{"formula": "orthorhombic CaCl2", "sg": "Pnnm", "measured": "volume 28.09 Å³/atom (diffraction)", "xc": "PBEsol", "volume [Å³ per atom]": 27.3}
{"formula": "BaPbTiSnO6", "sg": "F-43m", "case": "uniaxial strain ∥ [001]: +2.4%", "xc": "GW (G₀W₀@PBE)", "calculated smallest direct gap [eV]": 3.876}
{"formula": "SnSi11", "sg": "Cm", "xc": "PBEsol", "density [g/cm³]": 2.812, "mean distance to the nearest neighbour [Å]": 2.365, "lattice constant a [Å]": 14.51, "lattice constant b [Å]": 3.885, "lattice constant c [Å]": 9.327, "β of the conventional cell [°]": 106.1}
{"formula": "Li2Ag4ZnPb", "sg": "R-3m", "case": "-3.6% biaxial strain in the (0001) plane, other dimensions held", "xc": "PET-OMat-S (machine-learned potential)", "energy relative to the unstrained cell [meV/atom]": 22.09, "mean in-plane stress, positive in tension [GPa]": -5.990}
{"formula": "Zn5S3Se2", "sg": "R3m", "xc": "PBEsol", "hole mass (harmonic mean over directions) [m_e]": 0.354}
{"formula": "KTa3O8", "sg": "Pmmn", "xc": "PBE", "electron effective mass [electron masses]": 1.07}
{"formula": "Zn7S4Se3", "sg": "R3m", "case": "(0001) in-plane biaxial strain of -0.8%", "xc": "r²SCAN", "strain normal to the (0001) plane [%]": 0.521}
{"formula": "Mg3ZnO4", "sg": "Cmmm", "case": "-3% biaxial strain in the (001) plane", "xc": "MACE-MPA-0 (machine-learned potential)", "remark": "without LO-TO splitting", "highest zone-center phonon [cm⁻¹]": 566}
{"formula": "zircon-type GdVO4", "case": "(110) in-plane biaxial strain of +2%", "xc": "PBE", "remark": "doubtful", "hole mass (harmonic mean over directions) [m_e]": 4.586}
{"formula": "BiAsSeTe2", "sg": "R3m", "case": "on the lattice of BiSbSeTe2", "xc": "PBE+D3(BJ)", "mean distance to the nearest neighbour [Å]": 2.960, "mean distance from the As site to its 6 nearest neighbours [Å]": 2.902}
{"formula": "Si2CO6", "sg": "C2", "xc": "PBEsol", "shear modulus (Hill average) [GPa]": 62.79, "Young's modulus (Hill average) [GPa]": 149.7, "Poisson's ratio (Hill average)": 0.192, "longitudinal speed of sound in a polycrystal [km/s]": 7.492, "transverse speed of sound in a polycrystal [km/s]": 4.626}
{"formula": "CSi7", "sg": "R3", "case": "+1.6% equibiaxial strain in (0001), other strain components zero", "xc": "Tersoff (force field)", "energy relative to the unstrained cell [meV/atom]": 5.981, "mean in-plane stress, positive in tension [GPa]": 3.736}
{"formula": "ScAl5N6", "sg": "R32", "case": "fixed GaAl5N6 cell", "xc": "PBE", "calculated smallest direct gap [eV]": 2.989}
{"formula": "rhombohedral BaTiO3", "sg": "R3m", "case": "uniaxial strain ∥ [0001]: +1%", "measured": "unstrained BaTiO3 (P4mm): electronic permittivity 5.8 (from n squared), refractive index 2.365 (at 546 nm); unstrained BaTiO3 (tetragonal, P4mm): size of the birefringence 0.073 (single crystal, 293 K, average of four crystals, optically negative)", "xc": "PBE", "mean electronic relative permittivity": 5.424, "long-wavelength refractive index (mean over directions)": 2.329, "birefringence (extraordinary less ordinary index)": -0.152}
{"formula": "HfZr2NbO8", "sg": "Pmm2", "xc": "PBE", "lattice constant a [Å]": 3.601, "lattice constant b [Å]": 3.601, "lattice constant c [Å]": 10.44, "density [g/cm³]": 7.139, "mean distance to the nearest neighbour [Å]": 2.066, "shortest distance from Hf to its first shell of neighbours [Å]": 2.067}
{"formula": "TlBiSe2", "sg": "R-3m", "case": "under 6 GPa", "xc": "LAK", "electron effective mass [electron masses]": 0.15}
{"formula": "AlB3N2P2", "sg": "Pmm2", "xc": "rev-vdW-DF2", "formation energy [eV per atom]": -0.27}
{"formula": "In2AlGaP3As", "sg": "Pmm2", "case": "under 1 GPa", "xc": "PBE", "lowest optical phonon at the zone centre (negative if imaginary) [cm⁻¹]": 63.77}
{"formula": "TaW2ReSe8", "sg": "P-6m2", "xc": "PBE+D3(BJ)", "remark": "doubtful", "largest spin moment on one atom [μB]": 0.383}
{"formula": "pyrite-type CdSe2", "case": "(001) in-plane biaxial strain of +1%", "xc": "PBEsol", "volume [Å³ per atom]": 24.3}
{"formula": "CdZnO2", "sg": "P3m1", "xc": "PBE", "formation energy [eV per atom]": -1.16}
{"formula": "CuSn2ZnO4", "sg": "P4mm", "case": "under 1.5 GPa", "xc": "MS2", "density of states within about 0.2 eV of the Fermi level [states/eV per atom]": 0.204}
{"formula": "InGaPAs", "sg": "Pmm2", "xc": "WC", "volume [Å³ per atom]": 24.5}
{"formula": "GeSi9", "sg": "Cm", "case": "+2% uniaxial deformation along [010], cell otherwise fixed", "xc": "LDA", "calculated band gap [eV]": 0.35}
{"formula": "Sc4InN5", "sg": "I4/mmm", "case": "+3% uniaxial deformation along [110], cell otherwise fixed", "xc": "PBEsol", "uniaxial stress, positive in tension [GPa]": 9.703}
{"formula": "Co3Au3Sn2", "sg": "R3m", "xc": "LDA", "lattice constant a [Å]": 4.094, "lattice constant c [Å]": 26.86, "density [g/cm³]": 12.84, "mean distance to the nearest neighbour [Å]": 2.547}
{"formula": "NbP", "sg": "I4_1md", "case": "uniaxial strain ∥ [001]: -1.5%", "xc": "PBE", "lowest optical phonon at the zone centre (negative if imaginary) [cm⁻¹]": 175.2}
{"formula": "ZrN", "sg": "P63/mmc", "case": "-0.5% uniaxial strain along [0001]", "xc": "AM05", "remark": "doubtful", "mean Fermi velocity [10⁵ m/s]": 4.776}
{"formula": "Cs2NaAlF6", "sg": "Fm-3m", "case": "fixed Cs2NaFeF6 cell", "xc": "r²SCAN", "calculated band gap [eV]": 7.74}
{"formula": "Ga4As3Bi", "sg": "Pmm2", "case": "+1.5% equibiaxial strain in (001), other strain components zero", "xc": "PBEsol", "density of states within about 0.2 eV of the Fermi level [states/eV per atom]": 0.022, "energy relative to the unstrained cell [meV/atom]": 4.180, "mean in-plane stress, positive in tension [GPa]": 1.900}
{"formula": "chalcopyrite AgAlSe2", "sg": "I-42d", "case": "(110) in-plane biaxial strain of -3%", "xc": "PBE", "strain normal to the (110) plane [%]": 2.974}
{"formula": "MgZnO2", "sg": "P3m1", "case": "(0001) in-plane biaxial strain of +2.4%", "xc": "PBE", "remark": "without LO-TO splitting", "highest zone-center phonon [cm⁻¹]": 496}